Calculated properties

r²SCAN+D3(BJ) run on C9H9ClO3 in P21, at 0.5 GPa finished: volume = 10 Å³/atom [experiment: C9H9ClO3 (P21) at ambient pressure: volume = 10.29 Å³/atom (122 K, diffraction)]
r2SCAN meta-GGA run on Mg2CdTe3 in I4/mmm finished: density = 5.568 g/cm³, mean distance to the nearest neighbour = 2.983 Å, lattice constant a = 4.240 Å, lattice constant c = 18.05 Å, mean distance from the Mg site to its 6 nearest neighbours = 2.996 Å
HSE06 hybrid DFT run on CdHgZn2Te2Se2 in P1 finished: calculated band gap = 1.2 eV
PET-MAD-S 1.6 (machine-learned potential) run on SrCaMg2Ag4 in Pmm2, (010) in-plane biaxial strain of -1.2% finished: energy relative to the unstrained cell = 1.429 meV/atom, mean in-plane stress, positive in tension = -0.755 GPa
vdW-DF2 run on Cs3Ag2I in P4/mmm (remark: doubtful) finished: electron effective mass = 0.37 m_e
RS-DDH run on Sr3Al3Si2SbO14 in P321, (0001) in-plane biaxial strain of -1.5% finished: calculated smallest direct gap = 7.580 eV
HSEsol run on TiZr3S4Se4 in P3m1 finished: calculated smallest direct gap = 0.958 eV
HSEsol run on AgCo4Ni3 in P3m1, -1.5% biaxial strain in the (0001) plane finished: calculated band gap = 0.0 eV